crystal; symmetry; functional; calculated band gap [eV]; lab value
B1 SrTe; -; HSE06@PBE; 2.40; smallest direct gap 3.6 eV (optical spectroscopy)
SiGe7; P-43m; AM05; 0.18; -